compound & space group & case & functional & remark & result & measured \\
\hline
ScNbO$_4$ & P$\bar{4}$m2, #115 & 8 GPa & GW (G0W0@PBE) & - & theoretical band gap 2.99 eV & ScNbO4 (P2/c): optical gap = 4.8 eV (from a fit with excitons, not a Tauc plot, at room temperature, by diffuse reflectance, on a powder) \\
Hf3Nb2Se8Te2 & P3m1 & - & PBE+D3(BJ) & - & E$_{form}$ -0.99 eV per atom & - \\
NbSiC$_2$ & P3m1, #156 & - & WC & doubtful: it includes the strain energy of another functional's geometry & E$_{form}$ 0.04 eV per atom & - \\
NbWTi2O8 & Pm & -1.5% biaxial strain in the (001) plane & PET-OMat-S (machine-learned potential) & - & cell volume per atom 11.4 Å^3/atom & - \\
PtAl$_2$ & I4/mmm, #139 & -2% isotropic strain within the (001) plane & DFT (LDA) & - & mean density of states in a window of roughly ±0.2 eV centred on E$_F$ 0.230 states/eV per atom; average v$_F$ 9.751 10⁵ m/s & - \\
HfSi$_5$N$_8$ & Pm, #6 & - & GFN1-xTB (tight binding) & without LO-TO splitting & top zone-centre optical mode 964 cm^-1 & - \\
La$_2$PbS$_4$ & I$\bar{4}$2d, #122 & -1.6% isotropic strain within the (110) plane & DFT (PBEsol) & - & out-of-plane strain ε$_⊥$ for the (110) orientation 1.754 % & - \\
Pb$_3$Ge$_3$WO$_{12}$ & R3, #146 & - & CHGNet 0.3.0 (machine-learned potential) & - & cell volume per atom 18.1 Å^3/atom & - \\
Ga$_3$AlO$_6$ & Cm, #8 & uniaxially strained by +2% along [001] & GFN1-xTB (tight binding) & - & elastic strain energy 2.348 meV atom⁻¹; uniaxial normal stress (compression negative) 3.367 GPa & - \\
TiWO$_5$ & Pmn2$_1$, #31 & uniaxially strained by -1% along [010] & DFT (PBEsol) & - & theoretical direct gap E$_g$,dir 1.579 eV & - \\
Hf$_2$Zr$_3$VN$_6$ & C2, #5 & uniaxially strained by -3% along [010] & DFT (r2SCAN) & - & mean density of states in a window of roughly ±0.4 eV centred on E$_F$ 0.361 states/eV per atom; elastic strain energy 11.33 meV atom⁻¹; uniaxial normal stress (compression negative) -10.89 GPa & - \\
C$_3$Si$_5$ & P3m1, #156 & - & DFT (PBEsol) & - & ρ$_{calc}$ 3.202 g cm⁻³; mean nearest-neighbour distance 1.886 Å; lattice parameter a 2.736 Å; unit-cell parameter c 14.11 Å; average nearest-neighbor distance at the 4-coordinate C site 1.749 Å & - \\
NiO & R$\bar{3}$m, #166 & - & PBEsol+U & - & cell volume per atom 9.0 Å^3/atom & NiO (Fm-3m): volume = 9.12 Å³/atom (diffraction) \\
cubic CsPbCl3 & Pm-3m & - & PET-OMat-S (machine-learned potential) & - & isotropic aggregate V$_P$ 2.959 km s⁻¹; v$_t$ (polycrystal) 1.545 km s⁻¹; θ$_D$ from elastic constants 153.4 K & longitudinal speed of sound = 2.594 km/s (cubic perovskite, 323 K, isotropic Hill average from single-crystal constants, pulse ultrasonic elastic constants), transverse speed of sound = 1.166 km/s (cubic perovskite, 323 K, isotropic Hill average from single-crystal constants, pulse ultrasonic elastic constants), Debye temperature = 119 K (cubic perovskite, 323 K, from elastic constants, from Hill average velocities, pulse ultrasonic elastic constants) \\
BaCaTi$_2$O$_6$ & P4/mmm, #123 & +1.5% isotropic strain within the (110) plane & DFT (r2SCAN) & - & electron band mass 0.63 m_e & - \\
WMoO$_6$ & P4mm, #99 & - & DFT (PBE) & - & cell volume per atom 14.4 Å^3/atom & - \\
RhCo & P-6m2 & - & MACE-MPA-0 (machine-learned potential) & - & cell volume per atom 12.9 Å^3/atom & - \\
α-cristobalite GeO2 & P41212 & - & DFT (PBEsol) & - & reciprocal of the direction-averaged inverse hole effective mass 2.489 m_e; shear modulus (VRH average) 22.07 GPa; isotropic Young's modulus in the Voigt–Reuss–Hill (VRH) scheme 50.87 GPa; second-order elastic constant C$_{11}$ 46.28 GPa; second-order elastic constant C$_{12}$ 4.85 GPa; second-order elastic constant C$_{13}$ 17.74 GPa & GeO2 (amorphous, vitreous): Young's modulus = 45 GPa (77 K); GeO2 (rutile structure, P42/mnm): shear modulus = 150.8 GPa (298 K, isotropic average) \\
Pb$_2$GeSTe$_2$ & P3m1, #156 & - & PET-MAD-S 1.6 (machine-learned potential) & - & incompressibility 30 GPa & - \\
Lu$_4$Ti$_3$O$_{12}$ & R$\bar{3}$, #148 & -3% isotropic strain within the (0001) plane & DFT (r2SCAN) & - & out-of-plane strain ε$_⊥$ for the (0001) orientation 3.837 % & - \\
chalcopyrite ZnGeP$_2$ & I$\bar{4}$2d, #122 & - & GLLB-SC & - & electron band mass 0.38 m_e & - \\
In$_2$Sn & Fm$\bar{3}$m, #225 & in the Mg$_2$Sn lattice & optB86b-vdW & without LO-TO splitting & top zone-centre optical mode 143 cm^-1 & - \\
PbZnSTe & R3m, #160 & - & HSE03 & - & theoretical direct gap E$_g$,dir 1.788 eV & - \\
Na$_2$Zn & I4/mcm, #140 & - & revPBE & - & cell volume per atom 27.9 Å^3/atom & - \\